GeNiO3 (space group Cmcm) / DFT (r2SCAN) (remark: doubtful) / calculated band gap 1.46 eV
Au5Co (space group Cmmm), ferromagnetic (001) sheets with alternating magnetization / DFT-PBEsol / calculated band gap 0.00 eV
Ga2Te5 (space group Cmc21), +1.6% uniaxial strain along [100] / PBEsol+D3(BJ) / calculated band gap 0.68 eV [lab value: Ga2Te5 (I4/m): smallest direct gap = 1.36 eV (film, optical absorption corrected for scattering)]
Cl (space group Cmce) / DD-PBE0 / calculated band gap 4.82 eV
CaH6OsSr (space group F-43m) / DFT (r2SCAN) / calculated band gap 2.91 eV
CdMg2O4Zn (space group P3m1), biaxially strained by +1.2% in the (0001) plane / hybrid DFT (HSE06) / calculated band gap 2.25 eV
C4F2O2Tl (space group P-1), -1.5% strain applied along the [010] axis / hybrid DFT (HSE06) (remark: doubtful: it relaxed to a cell whose proportions differ from the given one's by over 8%) / calculated band gap 4.43 eV
O6SbScY2 (space group R3) / DFT-PBEsol / calculated band gap 2.60 eV
Co2Fe8MnNi (space group Pmm2), in the unit cell of MnFe8Pt2Ni / HSE12 / calculated band gap 0.00 eV
C4H6I2N2Zn (space group Cmcm), at a pressure of 2 GPa / HSE06+D3(BJ) / calculated band gap 4.85 eV
In2TeO6 (space group Cmce) / DFT (r2SCAN) / calculated band gap 0.17 eV
Mo3W4 (space group R-3m) / hybrid DFT (HSE06) / calculated band gap 0.00 eV